We ran rSCAN on ScIn3Si4O14 (R-3m) and found that its direction-averaged hole mass m_h (harmonic mean) is 1.315 m₀.
When CdZn5B2P2O14 (P1) is calculated with GGA-PBEsol, the direction-averaged hole mass m_h (harmonic mean) is 1.904 m₀ and the E_mix (ref. Zn3BPO7 and Cd3BPO7, both Cm) is -0.525 meV/atom.
We ran HSE on the (11-20) surface of Hf2N2Se (P63/mmc) (5.4 Å film) and found that its ionisation energy is 6.73 eV.
We ran AM05 on a neutral Si-on-Au antisite defect in AuPd2Si4 (R-3m) (28-atom cell, chemical potentials of the pure elements) (remark: doubtful: it includes the strain energy of another functional's geometry) and found that its ΔE_f is 0.66 eV.
We ran r²SCAN on GaV2C MAX phase and found that its electronic density of states near the Fermi level (within about 0.4 eV) is 0.560 states/eV per atom.
We ran SevenNet-l3i5 (machine-learned potential) on Ru5WSc4 (P4/mmm) (remark: without LO-TO splitting) and found that its top zone-centre optical mode is 258 cm-1.
When Na3BiO4 (P2/c) is calculated with r²SCAN+D3(BJ), the computed smallest valence-to-conduction band gap at the same k-point is 1.620 eV. Measurements on it find a band gap of 2.61 eV (monoclinic, powder).
We ran HSE on the (010) surface plane of Ga3La3Ge (Imm2) (t_film = 8.8 Å) and found that its electronic density of states near the Fermi level (within about 0.2 eV) is 0.608 states/eV per atom.
When the neutral N interstitial in AlZn2Nb (P4/mmm) (32-atom cell, chemical potentials of the pure elements) is calculated with PET-OMat-S (machine-learned potential), the ΔE_f is 0.51 eV.
When Al2C (P-3m1) is calculated with r²SCAN+rVV10, the electronic density of states near the Fermi level (within about 0.4 eV) is 0.144 states/eV per atom.
We ran GFN1-xTB (tight binding) on Ag2CuLiCl4 (I-42m) and found that its computed energy band gap is 2.23 eV.
We ran r²SCAN+rVV10+SOC on a Na atom occupying a Bi lattice site in rhombohedral Bi2Te3 (R-3m) (on 1 of 14 sublattice sites) (remark: doubtful: it includes the strain energy of another functional's geometry) and found that its energy of substitution is -0.35 eV.
When a (10-10) film of CaLa2Te3 (about 12 Å thick ({211} on the underlying cubic axes)) is calculated with HSE, the work function Φ is 3.12 eV.
When a neutral vacancy on the B sublattice (site 3 of 6) in B3N2As (P3m1) (cell size N_atoms = 48) is calculated with GFN1-xTB (tight binding), the electronic density of states near the Fermi level (within about 0.4 eV) is 0.040 states/eV per atom.
When Al3MgSrSi (P3m1) is calculated with vdW-DF2, the electronic density of states near the Fermi level (within about 0.4 eV) is 0.371 states/eV per atom.
We ran r²SCAN on a Cd atom occupying an Al lattice site (next to 4 As) in Al4Ga2As5Sb (R3) (on 1 of 16 sublattice sites) and found that its computed widest band gap in the vicinity of the Fermi level is 1.129 eV and its computed HOMO-LUMO gap is 0.000 eV.
When the neutral Sr self-interstitial in AlRuSrO6 (P312) (cell size N_atoms = 27) is calculated with PBEsol+DMFT, the long-time d-shell moment in the paramagnet (maximum over sites) is 1.227 μ_B and the largest unscreened (instantaneous) d-shell local moment is 1.977 μ_B.
When CoBaS2O8 (C2/m) is calculated with PBEsol+SOC, the net magnetization is 0.25 Bohr magnetons per atom.
When the (10-10) surface of UPtIn (P-62m) (6.3 Å film) is calculated with GGA-PBEsol, the electronic density of states near the Fermi level (within about 0.2 eV) is 2.817 states/eV per atom, the spin polarization near the Fermi level is 68.75 % and the largest atomic spin magnetic moment is 2.370 μ_B.
We ran HSE on a Bi atom occupying a S lattice site (site 1 of 3) in ZrAg2Cs2S3Se (P1) (on 1 of 12 sublattice sites) and found that its computed widest band gap in the vicinity of the Fermi level is 1.277 eV, its computed HOMO-LUMO gap is 1.277 eV, its total spin moment m_s of the cell is 1 μ_B and its largest atomic spin magnetic moment is 0.338 μ_B.
We ran GGA-PBEsol on a neutral vacancy on the Ba sublattice in Hg2Ba (Imma) (cell size N_atoms = 24) and found that its electronic density of states near the Fermi level (within about 0.4 eV) is 0.726 states/eV per atom.
We ran rMGGAC on Au2VNb2 (I4/mmm) and found that its electronic density of states near the Fermi level (within about 0.4 eV) is 0.709 states/eV per atom.
When Hg3STe2 (Cmc21) is calculated with Stillinger-Weber (force field), the lowest Γ-point phonon frequency excluding acoustic modes (imaginary reported as negative) is 41.73 cm-1.
When the (001) surface plane of TaInO4 (C2/m) (t_film = 6.6 Å) is calculated with HSE, the surface energy γ is 1.17 J/m².